compound & space group & case & method & volume [Å³ per atom] & expt. \\
\hline
Zr$_2$Fe$_3$W & R$\bar{3}$m, #166 & - & PET-OMat-S (machine-learned potential) & 15 & - \\
Mo$_3$W$_3$Ge$_2$ & R32, #155 & 1 + 1 superlattice & PBEsol & 15 & - \\
Nb$_2$SnSiAs$_2$ & P2$_1$/m, #11 & 2 + 2 superlattice & PET-OMat-S (machine-learned potential) & 18 & - \\
Cu$_3$Ag$_3$Al$_2$ & P2$_1$/m, #11 & 2 + 2 superlattice & r²SCAN+rVV10 & 14 & - \\
Ru$_2$CoNi$_2$Al$_3$ & R3m, #160 & - & MACE-MPA-0 (machine-learned potential) & 13 & - \\
Ca$_2$MoWO$_8$ & I$\bar{4}$, #82 & 1 + 1 superlattice & PBEsol & 13 & - \\
Zr2Mn2Zn6CuHg & R3m & 1 + 1 superlattice & PBEsol & 15 & - \\
Ta4V2FeRu & P4/mmm & 1 + 1 superlattice & WC & 15 & - \\
CoNi$_3$S$_4$ & P$\bar{4}$3m, #215 & - & PET-OMat-S (machine-learned potential) & 17 & - \\
cubic BaZrO$_3$ & Pm$\bar{3}$m, #221 & - & r2SCAN & 15 & volume 14.73 Å³/atom (diffraction) \\
NaSrSb & F$\bar{4}$3m, #216 & - & r2SCAN & 37 & - \\
Zr$_2$Ta$_2$FeCo & P42$_1$2, #90 & 1 + 1 superlattice & r2SCAN & 17 & - \\
ZnHg$_2$TeSe$_2$ & Cmc2$_1$, #36 & - & r2SCAN & 29 & - \\
La2CoPdGe4Si2 & P4mm & 2 + 2 superlattice & PBEsol & 18 & - \\
BaSrCu2Si4 & C2/m & 2 + 2 superlattice & HSE06 & 20 & - \\
A15 Mo3Ge & Pm-3n & - & r2SCAN & 15 & - \\
Zn$_2$SeS & P4/nmm, #129 & 4 + 4 superlattice & PBEsol & 17 & - \\
WAl$_5$ & P6$_3$22, #182 & - & mBEEF & 15 & - \\
NiIr$_2$Si$_2$ & P$\bar{3}$m1, #164 & - & AM05 & 13 & - \\
Ba2Ag4Zn2SiGe & Pmm2 & 1 + 1 superlattice & PBEsol & 22 & - \\
YCu3As2 & P-3m1 & - & r2SCAN & 16 & - \\
Ta$_4$ReWMnCr & Pmm2, #25 & 1 + 1 superlattice & r2SCAN & 16 & - \\
LaSc$_3$P$_4$ & Cmmm, #65 & - & MACE-MPA-0 (machine-learned potential) & 21 & - \\
Ir2SnPb & P-6m2 & - & PET-OMat-S (machine-learned potential) & 21 & - \\